Simulation summary

| Formula | Space group | Case | Functional | Remark | Calculated electronic band gap [eV] | lab value |
|---|---|---|---|---|---|---|
| ZrSn5Ga2O2 | Amm2, orthorhombic | - | HISS | - | 0.00 | - |
| ordered In0.5Ga0.5P0.5Sb0.5 | P222_1, orthorhombic | +2% (001) biaxial strain | HSE06 hybrid DFT | - | 0.27 | - |
| xenon | P6_3/mmc, hexagonal | - | HSE06+D3 | - | 7.38 | Xe (solid, Fm-3m): band gap = 9.3 eV (55 K) |
| HfNbCoSi2 | C2/m, monoclinic | -1.5% (010) biaxial strain | r2SCAN meta-GGA | - | 0.00 | - |
| rhombohedral LaAlO3 | R-3c | - | CAM-B3LYP | - | 8.81 | band gap = 5.6 eV (single crystal, optical measurement) |
| Ta3Ni2 | I4/mmm, tetragonal | - | HSE06 hybrid DFT | - | 0.00 | - |
| hexagonal close-packed nickel | - | -3% (10-10) biaxial strain | DFT-LDA | - | 0.00 | unstrained Ni (Fm-3m): band gap = 0 eV (a metal, no gap) |
| In3Al2N2As3 | R3m, rhombohedral | - | HSE06 hybrid DFT | - | 0.00 | - |
| MgAu4As2 | P4_2/mnm, tetragonal | - | r2SCAN meta-GGA | doubtful: it relaxed to a cell whose proportions differ from the given one's by over 8% | 0.00 | - |
| LaSb2O4Cl | P4/mmm | - | HSE06 hybrid DFT | - | 1.44 | - |
| ordered CuGa0.5Al0.5Se2 | Aem2, orthorhombic | - | r²SCANh | - | 0.73 | CuGa0.5Al0.5Se2 (alloy): band gap = 2.21 eV (single crystal, 10 K, from A exciton series, wavelength-modulated reflectivity) |
| ordered In0.5Al0.5As0.5Sb0.5 | P4/mmm, tetragonal | in the unit cell of InGaAsSb | SCAN | - | 0.00 | - |
| TlInF2 | Amm2, orthorhombic | - | DFT-LDA | - | 0.37 | - |
| C10H10Cl6IN2P | C2/m | - | DFT-LDA | - | 1.64 | - |
| POCl3 | Pmn21 | at 1.5 GPa | evGW@r²SCAN | - | 9.22 | - |
| Fe4Ni2CdGa | P-4m2 | - | r2SCAN meta-GGA | - | 0.00 | - |